SnMo3SeTe7 (space group P3m1) by DFT (PBEsol) -> calculated band gap 0.00 eV
GeSiC2 (space group P-4m2) by DFT (PBE) -> volume per atom 11.3 Å³ per atom
AgAu4In (space group P-6m2) by TPSS (remark: doubtful: it includes the strain energy of another functional's geometry) -> formation energy per atom -0.05 eV per atom
ThBi2 (space group P4/nmm), under an applied pressure of 2 GPa by DFT (r2SCAN) -> volume change -2.767 %
Pt3Cd (space group Pm-3m) by PET-OMAD-S (machine-learned potential) -> B_0 196 GPa
Sr2RuZrO6 (space group P4/mmm) by DFT (PBE) (remark: doubtful) -> density of electronic states g(E) within roughly 0.2 eV on either side of the Fermi level 0.269 states/eV per atom, near-E_F spin polarization -59.11 %, maximum local spin moment 1.437 μ_B
TiCu (space group P-6m2), under an applied pressure of 5 GPa by revPBE -> volume per atom 14.3 Å³ per atom [measured: TiCu (P4/mmm) at ambient pressure: volume = 14.08 Å³/atom (diffraction)]
TaAsCl (space group R3m), +2.4% shear strain between [1-100] and [0001] by rev-vdW-DF2 -> calculated band gap 0.00 eV
CaMnF4 (space group I4/mcm) by r2SCAN+rVV10 -> maximum local spin moment 4.215 μ_B
Cu3Zn5O8 (space group Amm2) by DFT (LDA) -> density of electronic states g(E) within roughly 0.4 eV on either side of the Fermi level 0.519 states/eV per atom
Cd2SSe (space group P-6m2), biaxially strained by +1.2% in the (0001) plane by hybrid DFT (HSE06) -> calculated band gap 0.65 eV
YScGaN3 (space group P3m1), biaxially strained by -1.2% in the (0001) plane by GW (G₀W₀@PBE) -> calculated band gap 1.46 eV